| Crystal | Space group | System | Method | Remark | Result | lab value |
|---|---|---|---|---|---|---|
| lithium fluoride Li2F | P-3m1 | - | PBE | - | lowest optical phonon frequency at Γ (imaginary shown as negative) 192.3 cm⁻¹ | - |
| tantalum diboride | P6_3/mmc | - | PBEsol | - | elastic stiffness c44 263.2 GPa; Hill-averaged Poisson ratio 0.178; longitudinal wave velocity of the polycrystalline aggregate 7.310 km/s; aggregate shear-wave velocity VS 4.576 km/s; θD^el 705.3 K | TaB2 (P6/mmm): Debye temperature = 545 K |
| cesium silver molybdenum sulfide CsAgMoS4 | F-43m | - | PBE | doubtful: it includes the strain energy of another functional's geometry | formation energy per atom -0.52 eV per atom | - |
| 2H-germanium | - | - | r2SCAN | - | atomic volume 22.8 Å³ per atom | Ge (Fd-3m): volume = 22.63 Å³/atom (diffraction) |
| Na3GaF6 | Fm-3m | on the lattice of Na3InF6 | GW (G₀W₀@PBEsol) | - | theoretical direct band gap 9.130 eV | - |
| tantalum sulfide Ta2S5 | C2/m | - | PBE | - | lowest optical phonon frequency at Γ (imaginary shown as negative) -79.48 cm⁻¹ | - |
| WMoS2Se2 | - | sheet | PW91 | doubtful: it includes the strain energy of another functional's geometry | formation energy per atom -0.75 eV per atom | - |
| LiGeVO4 | Cmcm | - | PBE+U | - | largest on-site spin moment 1.890 Bohr magnetons | - |
| ThIrZn intermetallic | P-62m | - | MACE-MPA-0 (machine-learned potential) | - | bulk modulus B0 118 GPa | - |
| SnGe4SeTe4 | R3m | -2.4% biaxial strain in the (0001) plane | rVV10 | - | directionally averaged hole effective mass (harmonic mean) 0.219 m_e; strain energy 8.228 meV/atom; ⟨σ∥⟩ (tension positive) -1.889 GPa | - |
| niobium molybdenum rhenium sulfide NbMo2ReS8 | P3m1 | -3% biaxial strain in the (0001) plane | LDA | - | theoretical E_gap 0.00 eV | - |
| copper indium aluminum oxide Cu3In2AlO6 | C2/m | at 6 GPa | PBE | - | atomic volume 12.4 Å³ per atom | - |
| CuPt-ordered GaP0.5As0.5 | R3m | - | PBE+D3(BJ) | - | atomic volume 21.7 Å³ per atom | - |
| In2GeSiO7 | Cm | +1.5% biaxial strain in the (100) plane | PBE | - | distance from In to its farthest first-shell neighbor 2.290 Å; strain along the (100) plane normal -1.585 % | - |
| NaLiO8Cl2 | Amm2 | +2.4% biaxial strain in the (100) plane, other dimensions held | HSE03 | - | theoretical direct band gap 7.240 eV | - |
| hafnium nickel silicide Hf3Ni2Si3 | Cmcm | +1.2% biaxial strain in the (100) plane | PBEsol | - | cell length a 3.773 Å; b-axis length 9.850 Å; lattice parameter c 12.96 Å; volumetric mass density 10.16 g cm⁻³; avg. NN distance rNN 2.441 Å; minimum first-shell distance around Hf 2.692 Å | Hf3Ni2Si3 (Cmcm): a = 3.831, b = 9.862, c = 13.003 Å (diffraction, on the paper's own axes); unstrained Hf3Ni2Si3 (orthorhombic, Cmcm): density = 9.97 g/cm³ (X-ray density, X-ray diffraction) |